Task: estimate the DFT (r2SCAN) result for trigonal PbMgTeO6 [P-31c, #163].
Answer: hole eff. mass (ab plane) 7.6 m_e and hole effective mass along [001] 3.9 m_e

Task: estimate the r2SCAN+U result for monoclinic Ba2NpO5 [C2/c, #15].
Answer: NN Np–O separation 1.98 Å and NN Ba–O separation 2.62 Å

Task: estimate the r2SCAN+U result for 12R-Ba4CeMn3O12.
Answer: B_0 124 GPa

Q: What does DFT (r2SCAN) give for orthorhombic NbWMo2 [Immm, #71]?
A: The cell volume per atom is 16.2 Å3/atom.

Task: estimate the r2SCAN+rVV10 result for orthorhombic BaYAgSeS2 [Cmcm, #63].
Answer: Y-site V_zz 3.14 ×10²¹ V/m², asymmetry parameter η of the Y EFG tensor 0.40, Se-site V_zz -8.03 ×10²¹ V/m², asymmetry parameter η of the Se EFG tensor 0.11, S-site V_zz 4.99 ×10²¹ V/m² and asymmetry parameter η of the S EFG tensor 0.29

Task: estimate the DFT (r2SCAN) result for tetragonal LaNiIrGa2 [P4/nmm, #129].
Answer: magnitude of C_Q(Ni) 8.40 MHz and highest nuclear quadrupole resonance frequency of nickel 4.20 MHz

Q: What does DFT (r2SCAN) give for tetragonal RhPt6Cu2 [P42/mnm, #136]?
A: The ħω_p is 3.05 eV, the rms band velocity at the Fermi level is 2.18 ×10⁵ m/s, the product of resistivity and mean free path is 13.3 ×10⁻¹⁶ Ω m², the lowest free-carrier plasma energy is 2.91 eV, the maximum plasma frequency is 3.12 eV and the product of bulk resistivity and mean free path (ρ_0λ) along the optimal axis is 13.0 ×10⁻¹⁶ Ω m².

Task: estimate the DFT (r2SCAN) result for orthorhombic MoRuB [Pnma, #62].
Answer: magnitude of C_Q(Ru) 97.3 MHz, highest nuclear quadrupole resonance frequency of ruthenium 28.4 MHz, B-site V_zz 0.76 ×10²¹ V/m², asymmetry parameter η of the B EFG tensor 0.87, magnitude of C_Q(B) 0.749 MHz and highest nuclear quadrupole resonance frequency of boron 0.419 MHz

Task: estimate the DFT (r2SCAN) result for V5WMn4 [P4/mmm].
Answer: ħω_p 3.27 eV, rms band velocity at the Fermi level 3.42 ×10⁵ m/s, product of resistivity and mean free path 19.1 ×10⁻¹⁶ Ω m², lowest free-carrier plasma energy 0.91 eV, maximum plasma frequency 3.96 eV and product of bulk resistivity and mean free path (ρ_0λ) along the optimal axis 13.2 ×10⁻¹⁶ Ω m²

Q: What does DFT (r2SCAN) give for tetragonal Ba2HfO4 [I4/mmm, #139]?
A: The second-order elastic constant C11 is 242 GPa, the second-order elastic constant C12 is 59.9 GPa, the second-order elastic constant C13 is 69.0 GPa, the second-order elastic constant C33 is 200 GPa, the second-order elastic constant C44 is 45.9 GPa and the second-order elastic constant C66 is 68.3 GPa.

Q: What does r2SCAN+rVV10 give for monoclinic SrPtSb2 [P21/m, #11]?
A: The second-order elastic constant C46 is -0.6 GPa.

Task: estimate the DFT (r2SCAN) result for hexagonal Sr2Au3Zn6 [P-62m, #189].
Answer: Au 5d electron count per atom (filled states) 9.8, barycentre of the filled part of the Au 5d band referenced to the Fermi energy -4.95 eV, Zn 3d electron count per atom (filled states) 10 and barycentre of the filled part of the Zn 3d band referenced to the Fermi energy -7.51 eV

Task: estimate the DFT (r2SCAN) result for rhombohedral Ba9Y2Si6O24 [R-3, #148].
Answer: B_0 80 GPa

Q: What does DFT (r2SCAN) give for Nb5Ru10ZnB4 [P4/m]?
A: The absorptive part of the interband relative permittivity at 3 eV is 30 and the absorptive part of the interband relative permittivity at 5 eV is 14.

Q: What does DFT (r2SCAN) give for tetragonal MnNi14Al [P4/mmm, #123]?
A: The ħω_p is 5.07 eV, the rms band velocity at the Fermi level is 2.96 ×10⁵ m/s, the product of resistivity and mean free path is 8.75 ×10⁻¹⁶ Ω m², the lowest free-carrier plasma energy is 4.91 eV, the maximum plasma frequency is 5.14 eV and the product of bulk resistivity and mean free path (ρ_0λ) along the optimal axis is 8.24 ×10⁻¹⁶ Ω m².

Task: estimate the r2SCAN+rVV10 result for the 237Np nuclear gamma resonance (NGR) spectrum of monoclinic Rb2PaNpTe4 [P2/m, #10].
Answer: isomer shift (IS) at the Np site relative to NpAl2 25 mm/s

Task: estimate the r2SCAN+rVV10 result for cubic Rb2KAlCl6 [Fm-3m, #225].
Answer: energy above hull (E_hull) 24 meV per atom, cohesive energy 3.57 eV/atom and ρ 2.64 g/cm³

Task: estimate the DFT (r2SCAN) result for tetragonal Pd7GaP2Te2 [I4/mmm, #139].
Answer: absorptive part of the interband relative permittivity at 0.5 eV 25, absorptive part of the interband relative permittivity at 0.75 eV 29, absorptive part of the interband relative permittivity at 1 eV 38, absorptive part of the interband relative permittivity at 1.25 eV 44, absorptive part of the interband relative permittivity at 1.5 eV 45 and absorptive part of the interband relative permittivity at 2 eV 26

Q: What does r2SCAN+rVV10 shifted to the HSE06 gap give for rhombohedral PaOBr [R-3m, #166]?
A: The long-wavelength limit of the optical refractive index n_∞ is 3.49, the high-frequency dielectric constant ε_∞ is 12.2, the refractive index at a wavelength of 589 nm is 2.78, the birefringence Δn at long wavelengths is 0.627, the birefringence (λ = 589 nm) is 2.222 and the E_onset (direct absorption, α = 1/μm) is 1.06 eV.

Task: estimate the DFT (r2SCAN) result for Ti2MnPt2CuAl2 [P-4m2].
Answer: total magnetic moment per atom 0.00 Bohr magnetons per atom

Task: estimate the r2SCAN+rVV10 result for monoclinic CrPSe3S [C2/m, #12].
Answer: ⟨q_Bader⟩(Cr) 1.30 e, ⟨q_Bader⟩(P) 0.71 e, ⟨q_Bader⟩(Se) -0.44 e and ⟨q_Bader⟩(S) -0.69 e

Q: What does DFT (r2SCAN) give for monoclinic CaY15O24 [C2, #5]?
A: The NN Y–O separation is 2.22 Å and the NN Ca–O separation is 2.30 Å.

Experimentally, NdZn5 (P6/mmm) has a volume of 17.88 Å³/atom (diffraction).
Task: estimate the DFT (r2SCAN) result for NdZn5 [P6/mmm].
Answer: cell volume per atom 17.2 Å3/atom

Q: What does DFT (r2SCAN) give for orthorhombic Sc5Si2S2 [Cmce, #64]?
A: The μ_0M_s is 0.13 T and the spin polarisation at the Fermi level is -12 %.

Task: estimate the r2SCAN+rVV10 result for tetragonal BiF4 [I4/mmm, #139].
Answer: F-site V_zz 15.2 ×10²¹ V/m² and asymmetry parameter η of the F EFG tensor 0.31

Q: What does r2SCAN+rVV10 give for SrScSb [P4/nmm]?
A: The NN Sc–Sb separation is 3.07 Å and the NN Sr–Sb separation is 3.38 Å.

Q: What does r2SCAN+rVV10 give for C15H9BF2O3 [P-1]?
A: The electron effective mass for density of states calculations is 8.3 m_e, the CB effective density of states at 300 K is 6e+20 cm^-3, the energy difference between the first and second conduction bands is 0.18 eV, the effective mass (holes) is 12 m_e, the hole DOS effective mass is 9.1 m_e and the effective density of states in the valence band at 300 K is 6.9e+20 cm^-3.

Q: What does DFT (r2SCAN) give for CoPt2 [P-3m1]?
A: The NN Co–Pt separation is 2.61 Å.

Task: estimate the DFT (r2SCAN) result for monoclinic Rh8Ir2Pt [C2/m, #12].
Answer: NN Rh–Ir separation 2.67 Å, shortest Rh–Rh bond length 2.67 Å and NN Rh–Pt separation 2.72 Å

In the lab, C4H4CdN4O6 (P21/c) shows a volume of 11.09 Å³/atom (150 K, diffraction).
Q: What does r2SCAN+rVV10 give for C4H4CdN4O6 [P21/c]?
A: The cell volume per atom is 10.8 Å3/atom.

Task: estimate the DFT (r2SCAN) result for orthorhombic ScCdSn [Cmmm, #65].
Answer: cell volume per atom 22.1 Å3/atom

Q: What does DFT (r2SCAN) give for Ba3Pb2(BO3)3Cl [C2221]?
A: The band-gap shift per unit pressure is -29.6 meV/GPa, the computed volume deformation potential of the band gap a_V is 1.60 eV, the computed V(∂E_g^dir/∂V) is 1.60 eV and the bulk modulus under hydrostatic loading is 54.0 GPa.